{"formula": "Sb2Se3", "sg": "R-3c", "case": "(0001) surface, ending in Sb over 3 Se, from the bulk band edges", "lab value": "Sb2Se3 (orthorhombic, Pbnm setting, Pnma): ionisation energy = 5.13 eV ((100) face, XPS valence band edge and secondary electron cut-off)", "xc": "r2SCAN+rVV10", "ionization energy [eV]": 4.6}